tetragonal Fe<sub>3</sub>Co<sub>2</sub>Ni in No. 123 | EAM (force field) | shear modulus (VRH average) 59.00 GPa | E<sub>Hill</sub> 158.3 GPa | elastic stiffness constant C<sub>11</sub> 191.4 GPa | elastic stiffness constant C<sub>12</sub> 153.5 GPa | elastic stiffness constant C<sub>13</sub> 153.7 GPa | elastic stiffness constant C<sub>33</sub> 191.7 GPa
Fe3Co2Pd2 in R3m | SevenNet-0 (machine-learned potential) (remark: without LO-TO splitting) | highest phonon wavenumber at q = 0 (without LO–TO splitting) 313 cm^-1
beta-LiGaO<sub>2</sub>, under biaxial strain of +0.5% in the (010) plane | PBE | CBM effective mass 0.40 m_e
zinc-blende HfC | PET-OMat-S (machine-learned potential) | mean atomic volume 16 Å³ per atom
trigonal ordered In<sub>0.5</sub>Ga<sub>0.5</sub>N in No. 156 | HSE06 | calculated energy gap 1.1 eV; vs observed: In0.5Ga0.5N (alloy, wurtzite, P63mc): band gap = 1.75 eV (film, 295 K, optical absorption)
AgCoAl in R3m | SevenNet-l3i5 (machine-learned potential) | elastic stiffness constant C<sub>44</sub> 39.85 GPa | ν (Hill average) 0.366 | polycrystalline longitudinal sound velocity 5.067 km/s | S-wave velocity of the polycrystalline material 2.328 km/s | θ<sub>D</sub>^el 317.2 K
NiTe2 in P-3m1, on the lattice of PdTe2 | rev-vdW-DF2 | ⟨d<sub>NN</sub>⟩ 2.664 Å | ⟨d⟩ from the Ni site to its 6 NNs 2.664 Å
tetragonal ordered Cd<sub>0.2</sub>Zn<sub>0.8</sub>Se in No. 119, -3% axial strain in the [001] direction | Stillinger-Weber (force field) | mean atomic volume 23 Å³ per atom
tetragonal SnCdO<sub>2</sub> in No. 99 | PBE+D3 | mean atomic volume 18 Å³ per atom
tetragonal BaLaGaO<sub>4</sub> in No. 107 | r2SCAN | direction-averaged hole mass m<sub>h</sub> (harmonic mean) 1.571 m_e
WC-type MoP | PBE | cell parameter a 3.241 Å | cell length c 3.194 Å | crystal density 7.251 g/cc | ⟨d<sub>NN</sub>⟩ 2.460 Å; vs observed: a = 3.23, c = 3.2 Å (WC type), density = 7.34 g/cm³ (hexagonal, 298 K)
rhombohedral CdCl<sub>2</sub> in No. 166, under biaxial strain of +1.5% in the (0001) plane | GW (G0W0 from PBE) | calculated smallest direct gap 5.411 eV; vs observed: unstrained CdCl2 (R-3m): band gap = 6.4 eV (single crystal, near-normal-incidence reflectance)
orthorhombic LaAlO<sub>3</sub> in No. 74, at 9 gigapascals | PBE | mean atomic volume 11 Å³ per atom; vs observed: LaAlO3 (Pm-3m) at ambient pressure: volume = 11.08 Å³/atom (diffraction)
monoclinic Bi<sub>2</sub>Sb<sub>2</sub>Se<sub>3</sub>Te<sub>3</sub> in No. 8, at 1.5 gigapascals | LDA (remark: doubtful: the gap is so narrow that the bands may be crossed or inverted) | calculated smallest direct gap 0.065 eV
ferruccite (NaBF<sub>4</sub>) | r2SCAN | softest optical mode frequency at q = 0 (negative if unstable) 40.54 cm^-1 | average high-frequency dielectric constant 1.757 | n<sub>avg</sub> (long-wavelength limit, mean over directions) 1.325; vs observed: refractive index = 1.301 (at 589 nm, middle principal value)
hexagonal CaZn<sub>5</sub> in No. 191 | RPBE | formation energy per atom -0.2 eV per atom; vs observed: formation enthalpy = -33 kcal/mol, or -0.239 eV/atom (hexagonal, 298 K)
monoclinic Sn<sub>2</sub>GeSi<sub>3</sub>N<sub>8</sub> in No. 6 | PBE | softest optical mode frequency at q = 0 (negative if unstable) 86.49 cm^-1
rhombohedral Ga<sub>2</sub>NAs in No. 160, shear strain of +1.5% between the [11-20] and [0001] directions | r²SCAN+D3(BJ)-ATM | D(E) averaged from about 0.2 eV below to about 0.2 eV above E<sub>F</sub> 0.123 states/eV per atom
Zr6AlSiC4 in P-6m2 | PET-OMat-S (machine-learned potential) | formation energy per atom -0.8 eV per atom
orthorhombic VCoSi in No. 62 | PBEsol | D(E) averaged from about 0.4 eV below to about 0.4 eV above E<sub>F</sub> 0.796 states/eV per atom
orthorhombic Co<sub>2</sub>PtPd in No. 47 | PBEsol | mean atomic volume 13 Å³ per atom
rhombohedral InBPSb in No. 160 | PBE (remark: without LO-TO splitting) | highest phonon wavenumber at q = 0 (without LO–TO splitting) 663 cm^-1
trigonal Ga<sub>2</sub>AlSb<sub>3</sub> in No. 156, +2% (10-10) biaxial strain, out-of-plane dimension fixed | PBEsol | ⟨d<sub>NN</sub>⟩ 2.675 Å | smallest first-neighbour distance of antimony 2.672 Å | maximum first-shell Sb–neighbour separation r<sub>max</sub> 2.719 Å
monoclinic Mg<sub>4</sub>Zn<sub>3</sub>O<sub>7</sub> in No. 8 | PBEsol | cell parameter a 13.04 Å | b-axis length 3.001 Å | cell length c 7.338 Å | crystal density 5.053 g/cc | ⟨d<sub>NN</sub>⟩ 2.104 Å | β angle of the conventional unit cell 112.0 degrees
hexagonal ordered MnSe<sub>0.5</sub>Te<sub>0.5</sub> in No. 187, under biaxial strain of -2.4% in the (0001) plane | PBE | maximum spin magnetic moment on a single atom 3.824 Bohr magnetons | strain energy 7.540 meV/atom | average in-plane normal stress (+ tensile, − compressive) -2.077 GPa
tetragonal Rb<sub>2</sub>LiBiCl<sub>6</sub> in No. 123 | PET-MAD-S 1.6 (machine-learned potential) | bulk modulus K 22 GPa
hexagonal Sn<sub>2</sub>CGe in No. 186 | PET-OMat-S (machine-learned potential) | elastic stiffness constant C<sub>44</sub> 26.66 GPa
Ba3ZnP2Te in P4/mmm | MACE-MPA-0 (machine-learned potential) | shear modulus (VRH average) 17.41 GPa | E<sub>Hill</sub> 44.61 GPa | elastic stiffness constant C<sub>11</sub> 62.30 GPa | elastic stiffness constant C<sub>12</sub> 33.46 GPa | elastic stiffness constant C<sub>13</sub> 11.99 GPa | elastic stiffness constant C<sub>33</sub> 68.01 GPa
rutile HfO<sub>2</sub> in No. 136 | LDA (VWN) | calculated smallest direct gap 3.677 eV; vs observed: HfO2 (monoclinic, P21/c): smallest direct gap = 5.61 eV (powder, 300 K, diffuse reflectance)
monoclinic Sb<sub>4</sub>P<sub>3</sub>Cl<sub>3</sub> in No. 8 | MACE-MPA-0 (machine-learned potential) | formation energy per atom -0.3 eV per atom
β-V<sub>2</sub>N in No. 162, +0.5% axial strain in the [11-20] direction | PBEsol | cell parameter a 4.867 Å | cell length c 4.503 Å | crystal density 6.230 g/cc | ⟨d<sub>NN</sub>⟩ 1.978 Å | smallest first-neighbour distance of nitrogen 1.976 Å | maximum first-shell N–neighbour separation r<sub>max</sub> 1.982 Å; vs observed: unstrained V2N (P-31m): density = 5.99 g/cm³; unstrained V2N (β, P-31m): a = 4.917, c = 4.568 Å
tetragonal CuZn<sub>2</sub>ScSe<sub>4</sub> in No. 121, lattice fixed to that of CuZn<sub>2</sub>AlSe<sub>4</sub> | PBE (remark: without LO-TO splitting) | highest phonon wavenumber at q = 0 (without LO–TO splitting) 288 cm^-1